Computed values

titanium disulfide (TiS2) in P63mc, #186, under biaxial strain of +1.6% in the (0001) plane by r2SCAN+D3(BJ) => calculated minimum direct band gap 0.656 eV
ZnAlPS in R3m, #160 by GGA-PBEsol => effective mass of electrons 0.20 m_0
Zn4Te3Se in P-43m, #215 by Stillinger-Weber (force field) => polycrystalline transverse sound velocity 2.148 km s⁻¹, Debye temperature (elastic) 239.1 K
moncheite (platinum ditelluride) by PET-OMAD-S (machine-learned potential) => cell volume per atom 24.5 Å³/atom; vs lab value: volume 24.43 Å³/atom (diffraction)
KInS in P21/m, #11 by r²SCAN (remark: without LO-TO splitting) => ω_max(Γ) 224 cm^-1
BaCa2I2Br4 in C2, #5 by r²SCAN => density 3.683 g/cm3, average nearest-neighbour interatomic distance 2.981 Å, a-axis length 7.649 Å, b 12.94 Å, c 7.221 Å, conventional-cell β 93.56 degrees
Cs3PO2S2 in Imm2 by PET-OMat-S (machine-learned potential) => cell volume per atom 31.4 Å³/atom
In2GaAlP4 in P3m1, #156, pressurized to 2 GPa by optB88-vdW => cell volume per atom 23.1 Å³/atom
Mg2GeO4 in Imma, +1% uniaxial strain along [001] by rigid-ion Morse (force field) => lowest zone-center optical phonon frequency (negative if imaginary) 148.8 cm^-1
NbNiAs in P-62m, #189 by GGA-PBEsol => density of states N(E) averaged over approximately EF ± 0.2 eV 0.626 states/eV per atom, Hill-averaged shear modulus GH 75.74 GPa, E_VRH 202.4 GPa, single-crystal elastic constant C11 306.1 GPa, single-crystal elastic constant C12 129.4 GPa, single-crystal elastic constant C13 181.5 GPa
TiMo3 in P4/mmm, #123 by OFR2 => cell volume per atom 15.4 Å³/atom
NbCoGa2 in P4/mmm, -3% uniaxial strain along [100] by HSE12s => calculated band-gap energy 0.00 eV
Rb2LiRhBr6 in P-3m1, #164 by GGA-PBEsol => E_form -1.35 eV atom⁻¹
MgHfN2 in R-3m by HSE (remark: without LO-TO splitting) => ω_max(Γ) 666 cm^-1
LaNi2PO in Cmcm, #63 by AM05 => density of states N(E) averaged over approximately EF ± 0.2 eV 0.469 states/eV per atom
In2Al3N5 in R-3m by HSE => calculated band-gap energy 3.56 eV
KSrIrH6 in F-43m by HSE12 => calculated minimum direct band gap 5.019 eV
CuGaC4P4 in P-43m by r2SCAN+D3(BJ)-ATM => cell volume per atom 29.0 Å³/atom
Zr2VCrGe2 in Immm, #71 by TASK => density of states N(E) averaged over approximately EF ± 0.4 eV 0.734 states/eV per atom, spin polarization around the Fermi energy 30.39 %, max. atomic spin moment ms 3.617 μB
BeZnTe2 in I-42d, #122 by r²SCAN => effective mass of electrons 0.35 m_0
Sn6STe5 in P-3m1, #164, under biaxial strain of -4.5% in the (10-10) plane by PET-OMat-S (machine-learned potential) (remark: without LO-TO splitting) => ω_max(Γ) 185 cm^-1
BaZn2AlSn in Fmm2 by r²SCAN => cell volume per atom 24.1 Å³/atom
AlB2-type niobium diboride in P6/mmm, #191 by GGA-PBEsol => single-crystal elastic constant C13 192.9 GPa, single-crystal elastic constant C33 470.9 GPa, single-crystal elastic constant C44 235.5 GPa, polycrystalline Poisson's ratio ν (Hill average) 0.205, aggregate compressional wave velocity VP 9.267 km s⁻¹, polycrystalline transverse sound velocity 5.645 km s⁻¹
pyrite-type tin dioxide in Pa-3, #205 by HSE => calculated band-gap energy 2.67 eV; vs lab value: SnO2 (rutile, P42/mnm): band gap 3.59 eV (direct forbidden)